AlHg2AgTe4 (#121) / GGA-PBEsol / heat of formation -0.22 eV atom⁻¹
TaW3Mo4 (Pmmm), -0.75% biaxial strain in the (100) plane / HISS / calculated energy band gap 0.00 eV
rosiaite-type manganese antimonate / HSE / calculated energy band gap 2.68 eV [expt.: MnSb2O6 (P321): band gap = 1.78 eV (nanostructure, photoacoustic spectroscopy)]
AgTa2 (#129), in the Ta2Pd lattice / GGA-PBEsol / density of states within about 0.2 eV of the Fermi energy 0.620 states/eV per atom